DFT results

Q: What does DFT-LDA give for NaO₄I in No. 88 (-2.4% axial strain in the [110] direction)?
A: The energy relative to the unstrained cell is 1.583 meV/atom and the uniaxial stress, positive in tension is -1.640 GPa.

Q: What does DFT (PBE) give for NaFeO₂ in No. 12?
A: The shortest distance from O to its first shell of neighbours is 2.043 Å and the longest distance from O to its first shell of neighbours is 2.108 Å.

Task: estimate the DFT-LDA result for ZrPt₂NiSi₄ in No. 6.
Answer: density of states within about 0.2 eV of the Fermi level 0.537 states/eV per atom

Q: What does PBE+D3(BJ) give for WNbS₂Te₂ in No. 187?
A: The density is 7.976 g/cm³, the mean distance to the nearest neighbour is 2.612 Å, the lattice constant a is 3.280 Å, the lattice constant c is 13.32 Å and the mean distance from the Nb site to its 6 nearest neighbours is 2.786 Å.

Task: estimate the LAK result for WS₃ in No. 113 (P = 1.5 GPa).
Answer: calculated band gap 0.69 eV

Task: estimate the DFT (PBEsol) result for YSc2AlN4 in I4/mmm (+3% uniaxial strain along [100], other dimensions held).
Answer: energy relative to the unstrained cell 9.921 meV/atom and uniaxial stress, positive in tension 8.900 GPa

Task: estimate the DFT (PBE) result for an atomically thin sheet of ZrSnS₂Se₂ (εxx = +2%, other strain components zero, x ∥ shortest lattice vector) (remark: doubtful).
Answer: work function 6.21 eV

Q: What does DFT (PBE) give for MnFe₂Co in No. 10 (+1% biaxial strain parallel to (001))?
A: The volume is 11.5 Å³/atom.

Q: What does r2SCAN+rVV10 give for IrNi3Ge2Si2 in Pm (+3% biaxial strain in the (001) plane)?
A: The density of states within about 0.2 eV of the Fermi level is 0.300 states/eV per atom.

Q: What does DFT (PBE) give for AlMoCo6 in P-6m2 (-0.8% biaxial strain in the (11-20) plane)?
A: The strain normal to the (11-20) plane is 0.780 %.

Task: estimate the DFT (PBEsol) result for ordered CdS₀.₅Se₀.₅ in No. 156 (-3% biaxial strain parallel to (0001)).
Answer: volume 25.4 Å³/atom

Task: estimate the DFT (PBEsol) result for L12 ScPt₃.
Answer: bulk modulus 230 GPa

Task: estimate the DFT (PBE) result for CdMgC2S6 in R-3 (+1% biaxial strain in the (0001) plane).
Answer: calculated smallest direct gap 1.415 eV

Q: What does r2SCAN meta-GGA give for Ta in No. 229?
A: The volume is 18.1 Å³/atom.
Experimentally, Ta (Im-3m) has a volume of 18.01 Å³/atom (diffraction).

Q: What does DFT-LDA give for rock-salt ScP in Fm-3m?
A: The density of states within about 0.2 eV of the Fermi level is 0.134 states/eV per atom, the shear modulus (Hill average) is 70.75 GPa, the Young's modulus (Hill average) is 175.0 GPa, the elastic constant C11 is 256.6 GPa, the elastic constant C12 is 37.67 GPa and the elastic constant C44 is 52.46 GPa.

Task: estimate the MACE-MPA-0 (machine-learned potential) result for TaTe₄ in No. 124.
Answer: shear modulus (Hill average) 24.36 GPa, Young's modulus (Hill average) 60.39 GPa, elastic constant C11 84.33 GPa, elastic constant C12 29.85 GPa, elastic constant C13 14.31 GPa and elastic constant C33 67.77 GPa